{"formula": "NiPt3Fe4(110)", "sg": "P4/mmm", "case": "3.8 Å film", "xc": "PBEsol+SOC", "E_surf [J/m2]": 2.46}
{"formula": "Pt7Sc", "sg": "Fm-3m", "case": "Pd-for-Pt substitution (next to 10 Pt and 2 Sc), 1 in 28", "xc": "r2SCAN+rVV10", "density of states within about 0.4 eV of the Fermi energy [states/eV per atom]": 0.888}
{"formula": "GaInSTe", "sg": "Pm", "case": "Bi-for-Te substitution (4-fold site), 1 in 8", "xc": "HSE06", "calculated widest band gap in the vicinity of the Fermi level [eV]": 0.796, "calculated energy of the lowest unoccupied state relative to the highest occupied state [eV]": 0.000}
{"formula": "GaIn3ScN5", "sg": "R3m", "case": "neutral N vacancy defect (next to 3 In and 1 Sc), 30-atom cell", "xc": "PBEsol", "remark": "doubtful: the moment doesn't fit the electron count, so bands are partly filled on this k-mesh", "calculated widest band gap in the vicinity of the Fermi level [eV]": 0.774, "calculated energy of the lowest unoccupied state relative to the highest occupied state [eV]": 0.000}
{"formula": "SnGa2CdO6", "sg": "C2/c", "xc": "MACE-MPA-0 (machine-learned potential)", "remark": "without LO-TO splitting", "highest-frequency Γ mode without LO–TO splitting [1/cm]": 707}
{"formula": "chalcopyrite CuBS2", "case": "Ta-for-Cu substitution, 1 in 8", "xc": "HSE06", "calculated widest band gap in the vicinity of the Fermi level [eV]": 1.440, "calculated energy of the lowest unoccupied state relative to the highest occupied state [eV]": 0.576, "experimental value": "undoped CuBS2 (I-42d): band gap = 3.61 eV (powder, UV-Vis diffuse reflectance)"}
{"formula": "Pd2Zr3Hf", "sg": "P4mm", "xc": "LAK", "calculated band gap [eV]": 0.00}
{"formula": "MgCaSrAsSb(100)", "sg": "Cmc21", "case": "6.7 Å film", "xc": "HSE06", "calculated min. direct gap [eV]": 0.709}
{"formula": "Mn6BGe2", "sg": "P31m", "xc": "r²SCAN", "density of states within about 0.4 eV of the Fermi energy [states/eV per atom]": 0.479, "near-E_F spin polarization [%]": -34.38, "maximum site-projected spin moment [μ_B]": 3.402}
{"formula": "SnGe8C", "sg": "R3m", "xc": "PET-MAD-S 1.6 (machine-learned potential)", "second-order elastic constant C44 [GPa]": 35.22, "Poisson's ratio from the Hill-averaged bulk and shear moduli": 0.261, "empirically estimated Vickers hardness [GPa]": 5.760, "isotropic aggregate V_P [km/s]": 4.669, "transverse wave speed c_T in a polycrystalline solid [km/s]": 2.654, "θ_D from elastic constants [K]": 314.3}
{"formula": "W4BaO12", "sg": "Im-3m", "case": "Sn-for-W substitution, 1 in 8", "xc": "HSE12s", "density of states within about 0.4 eV of the Fermi energy [states/eV per atom]": 0.076}
{"formula": "ZnHg3CdTe5(11-20)", "sg": "R3m", "case": "9.1 Å film", "xc": "r²SCAN", "E_vac − E_VBM [eV]": 5.27}
{"formula": "SnLa6Sb", "sg": "P4/mmm", "xc": "r2SCAN+SOC", "density of states within about 0.4 eV of the Fermi energy [states/eV per atom]": 1.159}
{"formula": "Y5LaAsP5", "sg": "P1", "xc": "WC", "density of states within about 0.4 eV of the Fermi energy [states/eV per atom]": 0.137}
{"formula": "MnTiS4", "sg": "P2/m", "case": "2D slab, 2 layers", "xc": "r²SCAN", "CBM depth below vacuum [eV]": 5.86}
{"formula": "Al2BAs3(100)", "sg": "I-4m2", "case": "5.6 Å film", "xc": "PBEsol", "remark": "doubtful", "work function Φ [eV]": 5.09}